Mg3N2 (P63/mmc), (10-10) surface, 6.0 Å film by HSE06 hybrid DFT => calculated band gap 1.37 eV; vs experiment: bulk Mg3N2 (Ia-3): band gap = 2.8 eV
Rb2KAt3 (P-3m1), (11-20) surface, 7.8 Å film by DFT (PBEsol) => calculated band gap 2.69 eV
Al2In2NP3 (Cm, #8) by SOGGA11 => calculated band gap 0.00 eV
Zn2Ni2Ge (P-3m1, #164) by r2SCAN meta-GGA => calculated band gap 0.00 eV
GaAg2Ca (10-10) surface (R-3m, #166), 5.2 Å thin film by HSE06 hybrid DFT => calculated band gap 0.00 eV
In2Ag2GeO6 (010) surface (C2/m, #12), 9.5 Å thin film by DFT (PBEsol) => calculated band gap 0.27 eV
Co5Mo (10-10) surface (P-62m, #189), 7.5 Å thin film by HSE06 hybrid DFT => calculated band gap 0.00 eV
CoPd2 (I4/mmm), (001) surface, 16.6 Å film by HSE06 hybrid DFT => calculated band gap 0.00 eV
Al4Co8Nb3Ti (Pm-3m, #221) by PBEsol+DMFT => calculated band gap 0.00 eV
Ge3Si (Pmm2, #25) by HSE12s => calculated band gap 0.63 eV
AlCu2 (001) surface (Cmcm, #63), 4.2 Å thin film by DFT (PBEsol) => calculated band gap 0.00 eV
CuScSrSSe2 (110) surface (Cmcm, #63), 3.7 Å thin film by HSE06 hybrid DFT => calculated band gap 1.99 eV
AgNiSr3 (C2/m, #12) by HSE06 hybrid DFT => calculated band gap 0.00 eV
TiW3 (Immm) by HSE06 hybrid DFT => calculated band gap 0.00 eV
AlInSc4 (Amm2, #38) by r2SCAN meta-GGA => calculated band gap 0.00 eV
Au5Pt4 (110) surface (I4/mmm, #139), 12.1 Å thin film by DFT (PBEsol) => calculated band gap 0.00 eV
Zn3Cu2Ta (110) surface (P4/mmm, #123), 8.0 Å thin film by DFT-LDA => calculated band gap 0.00 eV
GaAlIn2Ni12 (I4/mmm, #139) by r2SCAN meta-GGA => calculated band gap 0.00 eV
Cs2PdS2 (Immm), (010) surface, 7.4 Å film by DFT (PBEsol) => calculated band gap 1.22 eV
Sc3In2Se6, (010) film, about 12 Å thick (on the ordered crystal's own axes), with Ga for the outermost In by HSE06 hybrid DFT => calculated band gap 0.00 eV
Pb5S3SeTe (100) surface (Imm2, #44), 8.5 Å thin film by HSE06 hybrid DFT => calculated band gap 1.10 eV
YSrO2I (I4mm, #107) by HSE06 hybrid DFT => calculated band gap 4.22 eV
Nb3N (001) surface (Pnma, #62), 8.1 Å thin film by HISS+SOC => calculated band gap 0.00 eV
Ga2Ca2O5 (Ima2, #46) by HSE06 hybrid DFT => calculated band gap 3.97 eV